DFT results

According to DFT (r2SCAN), cubic BAs in F-43m has a volume per atom of 13.7 Å3/atom. When it is measured, the volume is 13.63 Å³/atom (diffraction).
According to r2SCAN+rVV10, Sn2O(SeO3) in C2/m has a net magnetic moment μ of 0.00 μB per atom.
According to DFT (r2SCAN), Ta3BC2 in I41/amd has a volume per atom of 11.2 Å3/atom.
According to r2SCAN+U, manganese tungsten oxide (Mn3W2O8) in C2/c has a highest magnetic moment on any atom of 4.19 μ_B, a saturation magnetisation μ_0M_s of 0.00 T and an energy gain of the FM state over the most stable alternative spin configuration of -46 meV per magnetic atom.
According to r2SCAN+U, CuFe2O2F4 in P42nm has a highest magnetic moment on any atom of 3.97 μ_B, a saturation magnetisation μ_0M_s of 0.12 T and an energy gain of the FM state over the most stable alternative spin configuration of -120 meV per magnetic atom.
According to r2SCAN+U, Zn2Ni2O5 in Cm has a volume per atom of 9.8 Å3/atom.
According to r2SCAN+rVV10, manganese indium titanium telluride (Mn2InTiTe5) in P3 (remark: the magnetic order is undecided) has a highest magnetic moment on any atom of 4.30 μ_B, a saturation magnetisation μ_0M_s of 0.06 T, a modulus of the electron spin polarization P(E_F) of 16 % and an energy gain of the FM state over the most stable alternative spin configuration of -234 meV per magnetic atom.
According to DFT (r2SCAN), silver zinc oxide (Ag3ZnO2) in Pmm2 has a mass density of 8.00 g/cc, an energy of cohesion of 3.21 eV per atom and a total DOS at the Fermi energy of 0.232 per eV per atom.
At the r2SCAN+rVV10 level, ScBi (scandium bismuthide) in P63/mmc shows a heat of formation of -0.86 eV per atom.
According to DFT (r2SCAN), lithium zinc germanide (Li2ZnGe) in F-43m has a mass density of 4.45 g/cc and an energy of cohesion of 2.49 eV per atom. In the lab, Li2ZnGe (low-temperature β, Li2ZnSi type, P-3m1) shows a density of 3.77 g/cm³ (X-ray density, X-ray diffraction).
According to DFT (r2SCAN), the (110) facet of magnesium titanium chromium germanide (MgTi5Cr6Ge6) in Amm2 has a work function φ of 3.67 eV.
At the hybrid DFT (HSE06) level, cesium nickel molybdenum oxide (Cs2Ni2Mo3O12) in P213 shows an average altermagnetic spin splitting (HSE06) of 0.005 eV.
According to r2SCAN+U, NiOsO3(OH) in Pm has a highest magnetic moment on any atom of 1.61 μ_B, a saturation magnetisation μ_0M_s of 0.15 T, a modulus of the electron spin polarization P(E_F) of 8 % and an energy gain of the FM state over the most stable alternative spin configuration of -139.6 meV per magnetic atom.
According to DFT (r2SCAN), Ga4AlAs5 in R3m has a G-modulus of 47 GPa and a Young's modulus E of 116 GPa.
At the hybrid DFT (HSE06) level, rhombohedral FeF3 in R-3c shows a computed smallest valence-to-conduction band separation at the same k-point of 5.54 eV and a mass density of 3.36 g/cc. Experiment gives it a density of 3.52 g/cm³ (293 K).
At the r2SCAN+U level, CrGe2O6 in I41md shows a mass density of 5.78 g/cc.